Within PET-OMAD-S (machine-learned potential), δ-molybdenum mononitride (#186) ((0001) biaxial strain, ε = +2%) is found to have an E(ε) − E(0) of 12.38 meV atom⁻¹ and an average in-plane stress (tensile positive) of 9.781 GPa.
Within PBEsol, Al2PAs (#160) (uniaxially strained by +0.5% along [0001]) is found to have a static εr of 11.1.
Zr3NbC4 (#166) was studied in PBE, where its density of states within about 0.2 eV of the Fermi energy equals 0.272 states/eV per atom.
Within r2SCAN, W3Mo5N8 (#12) (remark: doubtful: the cells may differ in a second way, such as a distortion that only some of them made, so their differences needn't come from the stated change) is found to have a density of states within about 0.4 eV of the Fermi energy of 0.418 states/eV per atom and a total energy with respect to the Cm-ordered phase of 29.02 meV atom⁻¹.
Within PBE, InAlAsBi (#25) is found to have a calculated density of 5.678 g/cm³, a mean nearest-neighbor separation of 2.647 Å, a unit-cell parameter a of 4.396 Å, a unit-cell parameter b of 4.476 Å, a unit-cell parameter c of 6.326 Å and an average Bi-site bond length (4 nearest neighbors) of 2.820 Å.
Within PBE+D3(BJ), tungsten disulfide (#194) is found to have a computed band gap Eg of 0.89 eV. Measurements on it find a band gap of 1.4 eV (layered van der Waals crystal, 300 K, ionic liquid-gated ambipolar transistor transfer curves).
Cd4ZnO5 (#87) was studied in MACE-MPA-0 (machine-learned potential), where its softest optical mode frequency at q = 0 (negative if unstable) equals -74.36 cm^-1.
zinc-blende magnesium selenide was studied in PBEsol, where its E_form equals -1.21 eV atom⁻¹. Experiment gives MgSe (phase not stated) a formation enthalpy of -65.2 kcal/mol (298 K).
Within LDA, TiCoPtAl (#99) (at the lattice parameters of TiRuPtAl) is found to have a density of states within about 0.2 eV of the Fermi energy of 0.982 states/eV per atom, a mean carrier speed at the Fermi energy of 2.550 10⁵ m/s and a max. atomic spin moment ms of 0.000 μB.
Within revPBE, Li2AgP (#194) (under 3 GPa pressure) is found to have a density of states within about 0.2 eV of the Fermi energy of 0.066 states/eV per atom.
SnGe3Si2N8 (#6) (+6.75% [001]/[010] shear strain) was studied in SevenNet-0 (machine-learned potential), where its E(ε) − E(0) equals 10.53 meV atom⁻¹ and its τ equals 3.926 GPa.
zinc-blende indium nitride was studied in LDA, where its transverse acoustic velocity vT in polycrystalline form equals 2.678 km s⁻¹ and its Debye temperature from elastic constants equals 360.1 K. Experimentally, InN (P63mc) has a Debye temperature of 660 K (298 K).
Within PET-OMat-S (machine-learned potential), MnZn5O6 (#156) (remark: without LO-TO splitting) is found to have a highest phonon wavenumber at q = 0 (without LO–TO splitting) of 524 cm^-1.
Fe12Ni8B6Sn3 (#225) was studied in PBE, where its max. atomic spin moment ms equals 1.960 μB.
Within B3LYP, NiHfF6 (Fm-3m) is found to have a max. atomic spin moment ms of 1.808 μB.
Sn2SbAsTe5 (#156) was studied in rev-vdW-DF2 (remark: doubtful: the gap is so narrow that the bands may be crossed or inverted), where its computed band gap Eg equals 0.10 eV.